Within WC, a neutral palladium monovacancy (next to 4 Mg, 6 Pd and 4 Sc) in Mg-Sc-Pd compound Mg2ScPd3 (space group P4/mmm) (24-atom supercell, referenced to the pure elements) (remark: doubtful: it includes the strain energy of another functional's geometry) is found to have a ΔE_f of 2.17 eV.

A sheet of SrH2S2 (space group P-3m1) (1 layer) was studied in DFT (LDA), where its m_h* (harmonic average over directions) equals 0.800 m0.

Within M06-SX, Cs2CuMnI3Cl3 (space group Fmm2) is found to have a calculated band gap of 1.23 eV.

Within DFT (r2SCAN), a neutral tin monovacancy in Fe-Ga-Sn compound Fe3GaSn2 (space group P6/mmm) (simulation box of 36 atoms) is found to have an average outward relaxation of the first-neighbor shell around the defect of -0.092 Å and a maximum host-atom displacement Δr_max of 0.351 Å.

TiNb5Ge2 (space group Amm2) was studied in PET-MAD-S 1.6 (machine-learned potential), where its bulk modulus B_0 equals 154 GPa.

A neutral Br vacancy (site 2 of 2) in PtBr2I2 (space group P-1) (30-atom cell) was studied in DFT (LDA), where its calculated ε(lowest unoccupied) − ε(highest occupied) equals 0.152 eV.

Within vdW-DF-cx, the (11-20) face of hafnium zirconium vanadium nitride Hf2ZrVN4 (space group R3m) (7.9 Å thick) is found to have an E_vac − E_F of 3.04 eV.

Ge substituting for In (site 1 of 2) in InGaAs2 (space group I-42m) (1 in 8) was studied in hybrid DFT (HSE06) (remark: doubtful: it includes the strain energy of another functional's geometry), where its substitution energy equals 1.41 eV.

Within r2SCAN+D3(BJ), YI3 (space group R-3) is found to have an atomic volume of 42.8 Å³/atom. Experiment gives it a volume of 42.23 Å³/atom (293 K, diffraction).

Within hybrid DFT (HSE06), C substituting for N in SrNbNO2 (space group P4mm) (1 in 8) is found to have a calculated widest gap in the density of states around E_F of 1.337 eV, a calculated ε(lowest unoccupied) − ε(highest occupied) of 1.337 eV, a net spin magnetization integrated over the cell of 1 μ_B and a maximum spin magnetic moment on a single atom of 0.502 μ_B. Experimentally, undoped SrNbNO2 (perovskite, I4/mcm) has a band gap of 1.8 eV (powder, UV-vis diffuse reflectance spectroscopy).

Within WC, a nickel atom occupying a rhodium lattice site in Li-Zr-Rh-Sn compound LiZrRhSn (space group F-43m) (1 out of 8) (remark: doubtful: the smearing may have much effect on the result) is found to have a net spin magnetization integrated over the cell of 0.000 μ_B and a maximum spin magnetic moment on a single atom of 0.000 μ_B.

A (10-11) film of Na2Li2PbSb2 (about 8 Å thick (on the ordered crystal's own axes), with Cu for the outermost Li) was studied in HSEsol, where its E_vac − E_VBM equals 4.12 eV.

the barium chromium copper fluoride Ba4CrCuF12 (space group C2/m) was studied in r2SCAN0, where its calculated band gap equals 4.96 eV.

Neutral interstitial copper in ordered In0.75Al0.25P0.5As0.5 (space group C2) (32-atom supercell, referenced to the pure elements) was studied in DFT-PBEsol (remark: doubtful), where its ΔE_f equals 1.48 eV.

Within PET-OMAD-S (machine-learned potential), a neutral palladium-on-zinc antisite in Sc-Ir-Pd-Zn compound Sc4Ir2PdZn (space group R-3m) (32-atom supercell, referenced to the pure elements) is found to have a ΔE_f of -0.91 eV.

the ordered Mg0.5Zn0.5O(100) surface (space group Pna2_1) (11.3 Å thick) was studied in DFT (r2SCAN), where its E_surf equals 1.31 J m-2.

A two-dimensional crystal of HfCrS2Te2 (space group P2/m) (1-layer) was studied in rev-vdW-DF2, where its electronic DOS in a window of about ±0.2 eV centered on the Fermi energy equals 0.391 states/eV per atom, its spin polarization around the Fermi energy equals 55.41 % and its maximum spin magnetic moment on a single atom equals 2.585 μ_B.

ZnSbTe2Cl (space group C2/m) was studied in DFT-PBEsol, where its enthalpy of formation equals -0.36 eV atom⁻¹.

An osmium atom occupying an iron lattice site in V-Fe-Ir-Pt compound VFeIrPt (space group Pmmm) (1 out of 8) was studied in DFT (r2SCAN) (remark: doubtful), where its lattice parameter a equals 3.727 Å, its cell parameter along the b axis equals 3.822 Å, its unit cell dimension c equals 3.880 Å, its average distance from the dopant site to its 12 nearest neighbors equals 2.695 Å and its ΔV/V (per-atom volumes) equals 0.460 %.

Within MACE-MPA-0 (machine-learned potential), the (110) face of Nb-Mo-Cr compound Nb4Mo3Cr (space group P4/mmm) (6.7 Å thick) is found to have an E_surf of 2.43 J m-2.

A chlorine atom occupying an oxygen lattice site (site 2 of 3) in lanthanum tungsten oxide La2WO6 (space group P2_1/c) (doped with 8.33% chlorine) was studied in hybrid DFT (HSE06) (remark: doubtful: two programs disagree under PBEsol), where its maximum spin magnetic moment on a single atom equals 0.377 μ_B.

Within DFT (r2SCAN), an iodine atom occupying a tellurium lattice site (site 1 of 2) in lead tin telluride PbSn5Te6 (space group C2/m) (1 out of 18) (remark: doubtful: the cells may differ in a second way, such as a distortion that only some of them made, so their differences needn't come from the stated change) is found to have a lattice parameter a of 7.771 Å, a cell parameter along the b axis of 13.62 Å, a unit cell dimension c of 8.190 Å, an average distance from the dopant site to its 6 nearest neighbors of 3.412 Å and a ΔV/V (per-atom volumes) of 3.359 %.

A neutral tungsten monovacancy (site 2 of 2) in W-Ir-Rh compound WIr2Rh (space group Amm2) (simulation box of 32 atoms) was studied in vdW-DF-C09, where its electronic DOS in a window of about ±0.4 eV centered on the Fermi energy equals 0.617 states/eV per atom.

Within DFT-PBEsol, Fr6Ga8Sn (space group Cm) (middle pair) is found to have a pair interaction energy (negative = attractive) of 0.065 eV.

A neutral thallium monovacancy in lithium thallium gallium fluoride LiTl2GaF6 (space group P-3m1) (simulation box of 30 atoms) was studied in AM05, where its net spin magnetization integrated over the cell equals 1 μ_B and its maximum spin magnetic moment on a single atom equals 0.472 μ_B.

An antimony atom occupying a cadmium lattice site (site 1 of 2) in cadmium zinc sulfide Cd2Zn5S7 (space group Cm) (1 out of 4) was studied in DFT (r2SCAN), where its calculated widest gap in the density of states around E_F equals 0.844 eV and its calculated ε(lowest unoccupied) − ε(highest occupied) equals 0.774 eV.

Within rVV10, the magnesium nickel bromide Mg2NiBr6 (space group C2/m) is found to have a calculated widest gap in the density of states around E_F of 1.948 eV and a calculated ε(lowest unoccupied) − ε(highest occupied) of 0.970 eV.

Within DFT (r2SCAN), a tin atom occupying a zinc lattice site in zinc telluride ZnTe (space group F-43m) (1 out of 16) (remark: doubtful) is found to have a substitution energy of 1.93 eV.

Within DFT-PBEsol, the nickel palladium boride Ni3PdB2 (space group Pm) (remark: doubtful: the cell and its end members may not have kept one structure) is found to have a mixing enthalpy with respect to Pnnm Pd2B and Pnnm Ni2B of 52.53 meV atom⁻¹.

A neutral molybdenum monovacancy (site 1 of 5) in W-Mo compound WMo11 (space group Immm) (supercell of 24 atoms, under tungsten-rich conditions) was studied in DFT-PBEsol, where its ΔE_f equals 3.24 eV.

Within DFT (r2SCAN), the Ti-Co-Ir compound Ti2Co3Ir (space group Pmn2_1) is found to have an electronic DOS in a window of about ±0.4 eV centered on the Fermi energy of 0.886 states/eV per atom.

Within r2SCAN+D3(BJ)-ATM, the (010) face of yttrium hafnium nitride Y5HfN6 (space group C2/m) (10.1 Å thick) is found to have an E_surf of 2.36 J m-2.